Calculated properties

Formula; Symmetry; System; experiment; Theory; Remark; Result
tetragonal Pt4MoW; P4/mmm, #123; +0.8% uniaxial strain along [001]; -; DFT (LDA); -; "DOS near EF (about ±0.2 eV) 0.671 states/eV per atom; strain energy per atom 0.882 meV per atom; uniaxial normal stress (compression negative) 2.663 GPa"
AlBAs2; P-4m2; +0.75% biaxial strain in the (001) plane; -; optB88-vdW; -; "strain energy per atom 1.059 meV per atom; average in-plane stress (tensile positive) 1.203 GPa"
D019 WCo3; P63/mmc; -3% uniaxial strain along [0001]; -; WC; -; "DOS near EF (about ±0.2 eV) 0.983 states/eV per atom; maximum local spin moment 0.000 μ_B"
chalcopyrite MgGeP2; -; -; -; DFT (PBEsol); -; "Hill-averaged shear modulus GH 30.29 GPa; VRH-averaged elastic modulus E 79.23 GPa; elastic stiffness constant C11 106.0 GPa; elastic stiffness constant C12 51.07 GPa; elastic stiffness constant C13 57.68 GPa; elastic stiffness constant C33 78.62 GPa"
monoclinic CsC2O2; C2/m, #12; -; -; hybrid DFT (HSE06); -; calculated lowest direct bandgap 4.292 eV
zinc-blende GaN; F-43m; -; GaN (hexagonal, P63mc): bulk modulus 188 GPa; DFT (PBEsol); -; compression modulus 188 GPa
P2SSe2; C2/m; -; -; DFT (LDA); doubtful: it relaxed to a cell whose proportions differ from the given one's by over 8%; electron effective mass m* 0.16 m_e
trigonal HgCd5Se4Te2; P3m1, #156; -; -; DFT (r2SCAN); -; volume 31.0 A^3/atom
tetragonal AuRu2Y3; P4/mmm, #123; -; -; PET-OMat-S (machine-learned potential); -; ΔEf -0.52 eV per atom
tetragonal ZnIr2Ge; P4/mmm, #123; -; -; hybrid DFT (HSE06); -; ΔEf -0.30 eV per atom
K2RuO2F; P-3m1; -; -; hybrid DFT (HSE06); -; ΔEf -1.61 eV per atom
Pd3Ni3Cu2AuIn3; P-1; -; -; DFT (PBEsol); -; ΔEf -0.23 eV per atom
monoclinic InHf; P21/m, #11; -; -; rMS-RPBEl; -; volume 21.6 A^3/atom
Ca4BiTe2Br; I4/mmm; -; -; DFT (PBEsol); doubtful; electron effective mass m* 0.35 m_e
AlSc4InN6; P3m1; -; -; r2SCAN+D3(BJ)-ATM; -; calculated bandgap 0.83 eV
rhombohedral InS; R3m, #160; -1.2% biaxial strain in the (0001) plane; unstrained InS (Pnnm): smallest direct gap 2.45 eV (single crystal, 290 K, electroreflectance); rev-vdW-DF2; -; calculated lowest direct bandgap 0.792 eV
InGa3P2Sb2; P-4m2; -3% biaxial strain in the (001) plane; -; hybrid DFT (HSE06); without LO-TO splitting; highest optical phonon frequency at Γ 350 1/cm
rhombohedral Lu5C; R-3m, #166; -; -; SG4; -; ΔEf -0.14 eV per atom
orthorhombic Pt3Ru5; Amm2, #38; -; -; DFT (PBEsol); -; ΔEf 0.06 eV per atom
Sc2Ga2AlN5; R3m; -; -; DFT (r2SCAN); -; "lattice parameter a 3.059 Å; cell parameter along the c axis 36.87 Å; D_calc 5.443 g/cc; average nearest-neighbour interatomic distance 2.131 Å"
trigonal Al6N5P; P31m, #157; -; -; EV93; -; electron effective mass m* 0.31 m_e
orthorhombic AlInPSb; Pmm2, #25; at 0.5 GPa; -; DFT (r2SCAN); -; volume 27.0 A^3/atom
tetragonal TlIr2Sc3; P4/mmm, #123; -; -; hybrid DFT (HSE06); -; "DOS near EF (about ±0.4 eV) 0.284 states/eV per atom; maximum zone-centre phonon frequency ω_max of the modelled cell 339.0 1/cm"
Ca3STe2; I4/mmm; -; -; PET-MAD-S 1.6 (machine-learned potential); -; "Hill-averaged shear modulus GH 29.70 GPa; VRH-averaged elastic modulus E 72.31 GPa; elastic stiffness constant C11 79.77 GPa; elastic stiffness constant C12 30.11 GPa; elastic stiffness constant C13 16.76 GPa; elastic stiffness constant C33 97.17 GPa"
tetragonal GaRuLa2Sb; P4/mmm, #123; -; -; MACE-MPA-0 (machine-learned potential); -; compression modulus 62 GPa
monoclinic Zn2HgCdSe4; Cm, #8; +2% uniaxial strain along [100]; -; hybrid DFT (HSE06); -; lowest zone-center optical phonon frequency (negative if imaginary) 29.15 1/cm
rhombohedral SnBi2PbO6; R3, #146; -; -; hybrid DFT (HSE06); doubtful; hole effective mass (harmonic mean over directions) 1.109 m_e
orthorhombic AgLaSrSeTe2; Cmcm, #63; -; -; PET-OMat-S (machine-learned potential); -; compression modulus 38 GPa
SnTe; P63mc; -; -; DFT (LDA); -; DOS near EF (about ±0.2 eV) 0.089 states/eV per atom
trigonal Hg3Cd3S4Se2; P3m1, #156; -; -; Stillinger-Weber (force field); -; volume 25.9 A^3/atom
awaruite (FeNi3); -; +2.4% biaxial strain in the (001) plane; -; DFT (r2SCAN); -; calculated bandgap 0.00 eV
monoclinic Al2In2N3As; Pm, #6; -2% biaxial strain in the (001) plane; -; BLYP; -; volume 16.4 A^3/atom